Crystal, Space group, System, Method, Remark, Volume [Å³ per atom], observed
CaGeTe2, "R-3m, No. 166", at 1 GPa, PET-OMat-S (machine-learned potential), -, 30, -
IrRh5, "P4/mmm, No. 123", -, rSCAN, -, 14, -
zinc-blende cadmium selenide, -, -, r²SCAN, -, 29, CdSe (P63mc): volume 28.05 Å³/atom (diffraction)
IrRh, "P-3m1, No. 164", -, r²SCAN, -, 14, -
cuprous oxide, "Pn-3m, No. 224", at 2 GPa, PET-OMAD-S (machine-learned potential), -, 12, Cu2O (Pn-3m) at ambient pressure: volume 12.97 Å³/atom (diffraction)
HgPb4S5, "I4, No. 79", -, r²SCAN, -, 26, -
M-type lutetium tantalate, -, -, r²SCAN, -, 12, LuTaO4 (P2/c): volume 11.92 Å³/atom (diffraction)
CuCr5, "Cmmm, No. 65", -, HSE06, -, 11, -
gallium telluride, "R-3m, No. 166", +0.75% uniaxial strain along [11-20], rVV10, -, 32, unstrained GaTe (C2/m): volume 29.94 Å³/atom (diffraction)
Cu2ZnSiS4, Pmn21, at 10 GPa, r²SCAN, -, 16, "Cu2ZnSiS4 (Pmn21) at ambient pressure: volume 18.26 Å³/atom (296 K, diffraction)"
GaInCa6O2, "Fm-3m, No. 225", at 2 GPa, r2SCAN+SOC, -, 22, -
Al2CoSc, "P4/mmm, No. 123", -, LDA, -, 14, -
Zn2SiSeS3, "P1, No. 1", -, r²SCAN, -, 21, -
fct iron platinum, -, +2% uniaxial strain along [100], HSE12s, -, 15, unstrained FePt (P4/mmm): volume 13.80 Å³/atom (diffraction)
BiAuSrBa, "F-43m, No. 216", -, r2SCANh, -, 34, -
MgHfPdIn, F-43m, -, LDA, -, 18, -
In5Mg3Ir4, "P-43m, No. 215", -, PET-OMat-S (machine-learned potential), -, 21, -
Zn2Ni6C, "Fm-3m, No. 225", -, r²SCAN, -, 10, -
Mg3Zn2O5, Immm, at 6 GPa, PBEsol, -, 9, -
V3S2, I4/mmm, -, rVV10, -, 15, -
MnNiAl, P4/nmm, -, PBEsol, -, 11, -
AgMg2GaS4, I-42m, -, r2SCAN+D4, -, 22, -
CrSc5, "Cmmm, No. 65", -, HSE06, not the ground state; doubtful, 24, -
SrSb2, P21/m, -, vdW-DF-cx, -, 31, -
Zn2HgMgS4, "P3m1, No. 156", -, HSE03, -, 22, -
AlCoMn2, "F-43m, No. 216", -, HSE06, -, 13, -
Al2NP, "R3m, No. 160", at 7.5 GPa, LDA, -, 14, -
Sc3In2N5, "C2/m, No. 12", -, PET-OMAD-S (machine-learned potential), -, 12, -
Al2GeO, "I-42d, No. 122", -, PET-OMAD-S (machine-learned potential), -, 16, -
In2RuMg6, "P-62m, No. 189", -, MACE-MPA-0 (machine-learned potential), -, 21, -
chlorine, "P21/c, No. 14", -, r2SCAN+D3(BJ), -, 27, "Cl (Cmce): volume 27.53 Å³/atom (22 K, diffraction)"
Zn2PdLa2, "C2/m, No. 12", -, SG4, -, 22, -